Simulation summary

europium fluoride (EuF₂) in Fm3̄m, cubic
functional: rev-vdW-DF2
unit-cell parameter a: 5.817 Å
experiment: a = 5.835 Å (CaF2 type, powder, 303 K, X-ray diffraction)

tetragonal scheelite BiVO4 in I41/a
functional: revPBE
computed energy band gap: 2.25 eV

bismuth cadmium sulfide (Bi₂CdS₄) in C2/m, monoclinic
functional: vdW-DF3-opt2
unit-cell parameter a: 13.109 Å
cell length b: 3.996 Å
c-axis length: 14.581 Å
lattice parameter β: 116.54 deg
experiment: a = 13.12, b = 3.986, c = 14.623 Å (single crystal, 296.2 K, single-crystal X-ray diffraction, on the paper's own axes)

eskolaite (Cr₂O₃)
functional: r2SCAN+D4
remark: without LO-TO splitting
highest Γ-point phonon frequency: 680 1/cm

La-Ti-Al compound LaTi₂Al₂₀ in Fd3̄m, cubic
functional: r2SCAN+rVV10
magnetic moment per atom: 0.00 μ_B/atom

L12 LaPd₃
functional: revPBE+D3
formation energy: -0.79 eV atom⁻¹

MoSi2-type Al₂Os
functional: MS2
computed energy band gap: 0.35 eV

Mn-Sn compound MnSn₂ in I4/mcm, tetragonal
functional: PBE+D3
remark: in its own antiferromagnetic order
magnetic moment per atom: 0.00 μ_B/atom

hcp Ho in P6₃/mmc, hexagonal
functional: r2SCAN+D4
volume: 31.4 Å3/atom
experiment: volume = 31.12 Å³/atom (diffraction)

CsCl-type BrTl, geometry optimized at the r²SCAN+rVV10 level
functional: r2SCAN+rVV10 with independent particles and G0W0's gap, where absorption reaches 1 per μm
computed optical gap E_opt: 3.29 eV
experiment: band gap = 2.68 eV (CsCl type, indirect)

cubic spinel Ga₂O₄Zn
functional: HSEsol
remark: of the electrons alone, at long wavelengths
real part of the refractive index: 1.91
birefringence magnitude: 0.000
experiment: refractive index = 2.074 (spinel, single crystal, at 300 nm, ellipsometry)

TaPt3 in P21/m
functional: revPBE
formation energy: -0.71 eV atom⁻¹

orthorhombic GaLiS₂
functional: r2SCAN
volume: 20.1 Å3/atom
experiment: volume = 20.01 Å³/atom (diffraction)

B₆BrK₃O₁₀ in R3m, rhombohedral
functional: SCAN
volume: 13.0 Å3/atom
experiment: volume = 13.12 Å³/atom (296 K, diffraction)

rock-salt SrTe in Fm-3m
functional: vdW-DF3-opt2
volume: 36.6 Å3/atom

rock-salt BaS in Fm3̄m, cubic
functional: HSEsol
unit-cell parameter a: 6.345 Å
experiment: a = 6.384 Å

Zr-Pb compound Zr₅Pb₃ in P6₃/mcm, hexagonal
functional: B3LYP
unit-cell parameter a: 8.696 Å
c-axis length: 5.914 Å
experiment: a = 8.529, c = 5.852 Å (diffraction)

rock-salt CaS in Fm3̄m, cubic
functional: vdW-DF2
remark: without LO-TO splitting
highest Γ-point phonon frequency: 210 1/cm
experiment: highest zone-centre phonon = 229 cm⁻¹ (single crystal, infrared reflection)

orthorhombic GePt
functional: OFR2
formation energy: -0.47 eV atom⁻¹
experiment: formation enthalpy = -91 kJ/mol (by direct synthesis calorimetry)

B₄C in Cm, monoclinic
functional: vdW-DF-cx
longitudinal sound velocity: 14.0 km/s
transverse elastic wave velocity: 8.78 km/s
Debye temp.: 1480 K
experiment: B4C (R-3m): longitudinal speed of sound = 13.3 km/s (ceramic, density 2.50 g/cm3, ultrasonic velocity), transverse speed of sound = 8.9 km/s (polycrystal, ultrasonic); B4C (rhombohedral, R-3m): Debye temperature = 1300 K

cubic perovskite CaO₃Ti
functional: HSE06
formation energy: -3.22 eV atom⁻¹
experiment: CaO3Ti (perovskite, Pnma): formation enthalpy = -397 kcal/mol (298 K)

magnetite (Fe3O4) in Fd-3m
functional: r2SCAN0
unit-cell parameter a: 8.387 Å
experiment: a = 8.395 Å (powder, X-ray diffraction)

Ba₂O₁₈Te₃V₄ in C2/c, monoclinic
functional: vdW-DF-cx
computed energy band gap: 2.78 eV

KS₄SiYb in P2₁, monoclinic, at the r²SCAN equilibrium geometry
functional: LC-ωPBE
computed minimum vertical gap between the valence and conduction bands: 6.11 eV